Simulation summary

Crystal  Symmetry  lab value  Method  Average volume per atom [Å^3/atom]
Li7Sn2  Cmmm  volume = 17.84 Å³/atom (diffraction)  rev-vdW-DF2  17.9